## VTiO4 (#8)
DFT (LDA) results
V/N: 11.1 Å^3/atom

## Ru3AlSc4 (#229)
DFT (r2SCAN) results
V/N: 17.0 Å^3/atom

## AgInSe2 (P4/nmm)
PET-OMat-S (machine-learned potential) results
V/N: 23.3 Å^3/atom
lab value: AgInSe2 (I-42d): volume = 27.27 Å³/atom (diffraction)

## 3C-SiC (#216)
non-SCC DFTB (tight binding) results
V/N: 10.5 Å^3/atom
lab value: volume = 10.35 Å³/atom (diffraction)

## HfSnS4 (C2/m)
PBE+D3(BJ) results
V/N: 22.3 Å^3/atom

## Al2InScO6 (#146)
revPBE results
V/N: 10.5 Å^3/atom

## InAl7P3As2Sb3 (#6)
DFT (r2SCAN) results
V/N: 24.9 Å^3/atom

## AlCl3 (#221)
SevenNet-l3i5 (machine-learned potential) results
V/N: 26.5 Å^3/atom
lab value: AlCl3 (C2/m): volume = 22.09 Å³/atom (diffraction)